orthorhombic Tl₂Cd₃Se₄ in C222, #21, without spin polarization; r2SCAN+rVV10; volume per atom 28.2 Å³/atom
EuHfN2 in Fd-3m; r2SCAN meta-GGA; volume per atom 13.6 Å³/atom
orthorhombic Sc₂Fe₂SiP in Pmc2₁, #26; r2SCAN meta-GGA; volume per atom 15.0 Å³/atom
MnFeO3 in Cm; r2SCAN meta-GGA; volume per atom 13.0 Å³/atom
tetragonal La₁₂Ni₂Sn₃ in I4/mmm, #139; r2SCAN meta-GGA; volume per atom 31.6 Å³/atom
HfMo4Ge3 in Ima2; GGA-PBE; volume per atom 15.9 Å³/atom
tetragonal MgCd(N₃)₄ in I4̄, #82; r2SCAN meta-GGA; volume per atom 48.3 Å³/atom
CeCo5As3 in Cmcm; GGA-PBE; volume per atom 14.4 Å³/atom
orthorhombic NaFeS₂ in Pbca, #61; r2SCAN meta-GGA; volume per atom 22.3 Å³/atom [experimental value: NaFeS2 (I222): volume 22.84 Å³/atom (diffraction)]
tetragonal Pu₅Ru₃ in I4/mcm, #140; GGA-PBE; volume per atom 21.4 Å³/atom [experimental value: volume 20.63 Å³/atom (diffraction)]
tetragonal Cs₂AgMnF₆ in P4₂/mnm, #136; r2SCAN meta-GGA; volume per atom 17.4 Å³/atom
BaNiSn3 in I4mm; GGA-PBE; volume per atom 26.2 Å³/atom